Formula	Symmetry	System	Method	Remark	Atomic volume [A^3/atom]	expt.
NaBO₂	#36	-3% uniaxial strain along [010]	DFT (PBEsol)	-	13.3	unstrained NaBO2 (R-3c): volume 11.08 Å³/atom (diffraction)
Zr₄Zn₃In	#123	-	SevenNet-0 (machine-learned potential)	-	19.6	-
Cu2ScGaSe4	I-42m	-	DFT (PBEsol)	-	22.5	-
La6Ga2NO	Fm-3m	-	DFT (LDA)	-	23.9	-
In₄P₂AsSb	#156	-	DFT (r2SCAN)	-	28.7	-
15R-ZnS	-	+2.4% uniaxial strain along [11-20]	MACE-MPA-0 (machine-learned potential)	-	20.4	unstrained ZnS (15-layer polytype, R3m): volume 19.85 Å³/atom (diffraction)
KLi₂SbS₄	#121	-	DFT (PBEsol)	-	23.3	-
ordered Fe₂As₀.₅P₀.₅	#74	-	vdW-DF2	not the ground state	13.4	-
Ti₂InN	#166	-	rVV10	-	14.8	-
orthorhombic MoB	-	+1.2% biaxial strain in the (100) plane	DFT (r2SCAN)	-	10.5	unstrained MoB (I41/amd): volume 10.23 Å³/atom (diffraction)
Cs2Li2SeTe	P4mm	-	DFT (r2SCAN)	-	32.2	-
Zn4S2SeTe	R3m	-	LDA+U	-	21.0	-
Nb₆CN₅	#155	-	PET-OMat-S (machine-learned potential)	-	11.2	-
PtB	I4/mmm	-	PET-OMat-S (machine-learned potential)	-	14.0	PtB (P63/mmc): volume 9.91 Å³/atom (diffraction)
TiRhAs	F-43m	-	optB86b-vdW	-	16.8	TiRhAs (Pnma): volume 14.88 Å³/atom (diffraction)
Ga4TeS3Se2	Cm	-	DFT (r2SCAN)	-	27.2	-
Mo₂WAl	#123	-	PET-OMAD-S (machine-learned potential)	-	15.2	-
CaCoRuGe₂	#119	-	DFT (PBEsol)	-	16.8	-
AuPbTeF	#129	at 6 GPa	DFT (PBEsol)	-	19.9	-
LaAgOSe	#129	-	DFT (r2SCAN)	-	20.1	-
TaRuSb	F-43m	+2.4% uniaxial strain along [001]	DFT (PBEsol)	-	19.3	-
Sr3Al2MoO9	P-3m1	-	rMS-RPBEl	-	11.7	-
Zr₃GaN	#63	-	r2SCAN+D3(BJ)-ATM	-	17.0	-
Cu4SnGeS6	Cm	-	HSE12	-	19.5	-
Ti2HfN3	Immm	-	PET-OMat-S (machine-learned potential)	-	10.4	-
Pd3Pt	I4/mmm	-	r2SCAN+SOC	-	15.0	-
CuSc₂InN	#123	-	DFT (r2SCAN)	-	16.1	-
SrCaSn₂Te₃S	#6	-	vdW-DF2	-	36.0	-
Sn₃Se₄Te₂	#164	+1.6% uniaxial strain along [11-20]	DFT (LDA)	doubtful: it relaxed to a cell whose proportions differ from the given one's by over 8%	26.2	-
ordered AlP₀.₁₂₅As₀.₈₇₅	#160	-	PET-OMat-S (machine-learned potential)	-	23.2	-
Au₂ZnSnTe₄	#121	-	BEEF-vdW	-	33.6	-
LiAgSO₄	#82	-	DFT (PBEsol)	-	13.8	-